Computed values

| Crystal | Symmetry | System | measured | Method | Remark | Result |
|---|---|---|---|---|---|---|
| In4BAs3Sb2 | Cm | +2% biaxial strain parallel to (001) | - | GGA-PBEsol | - | volume 27.6 Å³ per atom |
| C8H20AuF6N4P | C2/m | at p = 3 GPa | C8H20AuF6N4P (C2/m) at ambient pressure: volume 9.40 Å³/atom (90 K, diffraction) | HSE06+D3 | - | volume 8.1 Å³ per atom |
| Co3Ni2 | P-3m1 | - | Co0.6Ni0.4 (alloy, Fm-3m): saturation moment per atom 1.33 μB | BEEF-vdW | - | net magnetic moment 1.23 μB per atom |
| CuNi3Sn3 | Cm | - | - | GGA-PBEsol | - | formation energy -0.14 eV per atom |
| Hf2TiTe6 | C2/m | -2% biaxial strain parallel to (100) | - | r²SCAN+D3(BJ) | - | volume 29.7 Å³ per atom |
| Cr3Al4In4 | Cm | - | - | PBEsol+DMFT | not the ground state | largest lasting moment of a d shell in the paramagnet 3.609 μB; largest instantaneous moment of a d shell 3.825 μB |
| SbOCl | P4/nmm | constrained to the SbOBr lattice | - | r²SCAN+D3(BJ) | - | median energy of the optical transitions 5.880 eV |
| Zn3SeTe2 | C222 | +1.5% biaxial strain in the (001) plane, other dimensions held | - | HLE17 | - | mean electron effective mass 0.08 electron masses |
| PuPt2 | Fd-3m | - | - | rMS-RPBEl | - | spin polarisation near the Fermi level 85.83 %; largest spin moment on one atom 5.179 μB |
| 2H-YCuO2 | - | -1.5% biaxial strain parallel to (0001) | unstrained YCuO2 (phase not stated): optical gap 3.5 eV | evGW0@r²SCAN | - | computed band gap 4.11 eV |
| Mn3B4 | Immm | at p = 16 GPa | Mn3B4 (Immm) at ambient pressure: ordered moment 2.92 μB (for Mn, the larger of two Mn sites' saturated moments, by neutron diffraction) | rSCAN | - | density of states within about 0.2 eV of the Fermi level 0.319 states/eV per atom; spin polarisation near the Fermi level -4.67 %; largest spin moment on one atom 2.340 μB |
| LiH4PCO3 | P21/c | [010] axis strained uniaxially by -2.4% | - | HSE06+D3(BJ) | - | mean electron effective mass 0.61 electron masses |
| Nb4Ga3Al | Pmm2 | - | - | MS-B86bl | - | formation energy -0.37 eV per atom |
| CdPbO3 | R-3 | on the lattice of CdSnO3 | - | GW (G0W0@r²SCAN) | - | computed smallest direct gap 1.180 eV |
| α-MoO3 | Pnma | +1.6% biaxial strain parallel to (010) | - | r²SCAN+rVV10 | - | energy relative to the unstrained cell 1.559 meV/atom; mean in-plane stress, positive in tension 1.648 GPa |
| VNiAs | Pnma | [100] axis strained uniaxially by +3% | - | GGA-PBEsol | - | volume 12.7 Å³ per atom |
| H2CoO2 | - | sheet, parallel spin configuration | - | mBEEF | - | net magnetic moment 0.60 μB per atom |
| MgTl2HfTe4 | P4/nbm | - | - | PET-OMAD-S (machine-learned potential) | - | formation energy -0.52 eV per atom |
| Cs2ReF6 | P-3m1 | +1.5% biaxial strain in the (0001) plane | - | GGA-PBEsol | - | largest spin moment on one atom 2.458 μB; energy relative to the unstrained cell 0.702 meV/atom; mean in-plane stress, positive in tension 0.663 GPa |
| WTa2Se6 | P-6m2 | - | - | r²SCAN+rVV10 | - | formation energy -0.80 eV per atom |
| In3AsS3 | Cm | -2.25% biaxial strain parallel to (010) | - | r²SCAN | - | volume 27.1 Å³ per atom |
| FeTe | P63/mmc | - | - | OFR2 | - | formation energy 0.03 eV per atom |
| MgCd2Sn2S5 | R-3m | - | - | revTPSS | - | computed smallest direct gap 0.668 eV |
| Ni2In-type MnFeGe | - | [1-100] axis strained uniaxially by +2% | - | MACE-MPA-0 (machine-learned potential) | - | energy relative to the unstrained cell 1.945 meV/atom; uniaxial stress, positive in tension 2.265 GPa |
| Ag2B2SSe3 | C2 | ordering with C2 symmetry, 33% of pairs unlike | - | HSE06 | - | density 5.769 g/cm³; mean distance to the nearest neighbour 2.164 Å; lattice constant a 10.69 Å; lattice constant b 5.599 Å; lattice constant c 10.69 Å; β of the conventional cell 114.3 ° |
| Hf4Mn | I4/m | - | - | r²SCAN | - | bulk modulus 119 GPa |
| AgCuIn4 | C2/m | - | - | GGA-PBEsol | doubtful: it relaxed to a cell whose proportions differ from the given one's by over 8% | formation energy 0.03 eV per atom |
| RaAg2SiTe4 | I222 | - | - | mBEEF | - | hole mass (harmonic mean over directions) 0.315 m_e |
| Rb2LiScH6 | Fm-3m | - | - | GGA-PBEsol | - | mean electron effective mass 0.86 electron masses |
| CsHgNO3Cl2 | P63/mmc | +1% biaxial strain parallel to (10-10) | unstrained CsHgNO3Cl2 (P63/mmc): band gap 3.1 eV | mTASK | - | computed band gap 4.35 eV |
| BaCaTa2O6 | P4/mmm | - | - | GGA-PBEsol | - | volume 13.1 Å³ per atom |
| CrGa | P213 | - | - | r²SCAN | not the ground state; doubtful | density of states within about 0.2 eV of the Fermi level 0.934 states/eV per atom |